Simulation summary

At the PBE+U level, Ba<sub>4</sub>AuVO<sub>6</sub> [#63] shows a net moment of 0.17 μB/atom.

At the PBE+U level, NbVO5 [Pnma] shows a net moment of 0.00 μB/atom.

At the GGA-PBE level, FeCoPt<sub>2</sub> [#216] shows a net moment of 1.36 μB/atom.

At the GGA-PBE level, MnFePdNi<sub>5</sub> [#38] (uniaxially strained by -2.4% along [010]) shows a net moment of 1.22 μB/atom.

According to PW91+U, SrGdCuO<sub>4</sub> [#107] has a net moment of 1.00 μB/atom.

At the HSE level, MnTe [#225] (remark: not the ground state) shows a net moment of 2.48 μB/atom.

At the PBE+U level, Gd2Fe5B2C2 [C2/m] shows a net moment of 0.58 μB/atom.

According to PBE+U, FeV<sub>2</sub>O<sub>3</sub>F<sub>6</sub> [#5] has a net moment of 0.33 μB/atom.

According to r²SCAN, Bi<sub>2</sub>RuFeO<sub>6</sub> [#146] (ε = +3% along [0001], all other strain components zero) has a net moment of 0.41 μB/atom.

According to PBE+U, La<sub>2</sub>TlCoO<sub>6</sub> [#14] has a net moment of 0.00 μB/atom.

At the HSE level, NiSnO<sub>3</sub> [#161] shows a net moment of 0.00 μB/atom.

According to GGA-PBEsol, LaCrGe<sub>3</sub> [#194] has a net moment of 0.27 μB/atom. Experiment gives LaCrGe3 (P63/mmc) a saturation moment per atom of 0.25 μB (hexagonal).

According to GGA-PBEsol, La<sub>4</sub>FeCuO<sub>8</sub> [#65] (ε<sub>biax</sub> = -0.8% in the (010) plane) has a net moment of 0.22 μB/atom.

At the revPBE level, MoTiS<sub>3</sub>Te [#156] shows a net moment of 0.05 μB/atom.

At the GGA-PBEsol level, TiVO<sub>4</sub> [#119] (ε<sub>biax</sub> = +2.4% in the (110) plane) shows a net moment of 0.16 μB/atom.

According to GGA-PBE, rutile-type FeF<sub>2</sub> (constrained to the MnF<sub>2</sub> lattice) has a net moment of 0.00 μB/atom. Experimentally, FeF2 (amorphous) has a saturation moment per atom of 1.3 μB (film, approximate; saturated at high field, below 21 K, magnetization).

At the WC level, a 2D sheet of VS<sub>2</sub> (constrained to the TaS<sub>2</sub> lattice) shows a net moment of 0.31 μB/atom.

At the GGA-PBE level, HfTi<sub>2</sub>VO<sub>8</sub> [#3] shows a net moment of 0.08 μB/atom.

At the PBE+U level, LiVO<sub>3</sub> [#15] shows a net moment of 0.00 μB/atom.

At the SCAN level, K<sub>2</sub>AgFeF<sub>6</sub> [#225] shows a net moment of 0.50 μB/atom.

According to PBE+D3(BJ), CeO [#160] (remark: not the ground state) has a net moment of 0.09 μB/atom.

According to GGA-PBEsol, CuZn<sub>2</sub>O<sub>3</sub> [#146] (at p = 5 GPa) has a net moment of 0.13 μB/atom.

According to GGA-PBEsol, CoPt<sub>2</sub>NiAl<sub>4</sub> [#107] (ε<sub>biax</sub> = -1% in the (001) plane) has a net moment of 0.03 μB/atom.

At the GGA-PBE level, FeCoPdCu [#47] shows a net moment of 1.23 μB/atom.

At the GGA-PBE level, NbV3O8 [Pmmm] shows a net moment of 0.31 μB/atom.

At the GGA-PBEsol level, GdO [#160] shows a net moment of 0.00 μB/atom.

At the PBE+U level, Na<sub>4</sub>CuFeF<sub>8</sub> [#140] shows a net moment of 0.36 μB/atom.

According to GGA-PBEsol, TiWRuCo [#99] has a net moment of 0.16 μB/atom.

At the TPSS level, rock-salt TbSe shows a net moment of 2.81 μB/atom.

According to GGA-PBE, HfMn [Pm-3m] has a net moment of 0.36 μB/atom.

According to SCAN, BiRuSc<sub>2</sub>O<sub>6</sub> [#146] (at p = 5 GPa) has a net moment of 0.10 μB/atom.

According to PBE+U, MgMnTe<sub>2</sub> [#164] (remark: not the ground state) has a net moment of 1.25 μB/atom.